With v2-sregTM, we obtain for a (100) slab of PtAl3 (Pnma, no. 62) (10.2 Å film) a work function of 4.3 eV.

Calculations on Zr2NiZn3 (P63/mmc) with r2SCAN meta-GGA yield a density of states within about 0.4 eV of the Fermi level of 0.779 states/eV per atom.

Calculations on a neutral B monovacancy in Pt5B2 (P-1, no. 2) (28-atom cell) with r2SCAN meta-GGA yield a mean outward shift of the defect site's first shell of neighbours of -0.068 Å and a largest shift of a host atom of 0.159 Å.

With r2SCAN meta-GGA, we obtain for a (001) slab of Pt2GaSi (P21/m, no. 11) (6.2 Å film) a mean distance to the nearest neighbour of 2.424 Å, a distance between the film's outermost nuclei of 5.064 Å and a shortest distance between two atoms of 2.381 Å.

With DFT (PBEsol), we obtain for a (110) slab of Rb2ReBr6 (Fm-3m, no. 225) (11.1 Å film) (remark: not the ground state) a magnetic moment of 0.3 μB/atom.

Calculations on CaPb2Te3 (P-3m1, no. 164) with HSE06 hybrid DFT yield a calculated band gap of 1.6 eV.

Calculations on the (100) surface of GdTe2 (P4/nmm) (4.4 Å film) with HSE06 hybrid DFT (remark: doubtful) yield a magnetic moment of 2.3 μB/atom.

Calculations on ErCo2Si2 (I4/mmm, no. 139) with MACE-MPA-0 (machine-learned potential) yield a volume of 14 Å³/atom. In experiments on it, the volume is 14.56 Å³/atom (295 K, diffraction).

Calculations on BaAgCuSeS (C2/m) with DFT-LDA yield a formation energy of -0.9 eV/atom.

Calculations on a Nb dopant on a Sc site in CaScSn6 (P4/mmm, no. 123) (1 in 4) with DFT (PBEsol) yield a lattice constant a of 4.634 Å, a lattice constant c of 9.116 Å, a mean distance from the doped site to its 12 nearest neighbours of 3.173 Å and a change in volume per atom of -0.648 %.

Calculations on a F dopant on an O site in CaBiO2I (Cmcm, no. 63) (1 in 12) with r2SCAN meta-GGA yield a lattice constant a of 5.841 Å, a lattice constant b of 13.20 Å, a lattice constant c of 5.678 Å, a mean distance from the doped site to its 4 nearest neighbours of 2.422 Å and a change in volume per atom of 0.725 %.

Calculations on the (010) surface of CuCdGaS3 (Cm) (3.8 Å film) with PET-OMat-S (machine-learned potential) yield a surface energy of 0.3 J/m2.